Computed values

We ran r²SCAN+D4 on rock-salt silver chloride in Fm-3m (remark: without LO-TO splitting) and found that its highest Γ-point phonon frequency is 122 cm⁻¹. In experiments on it, the highest zone-centre phonon is 105 cm⁻¹ (290 K, far-infrared reflection).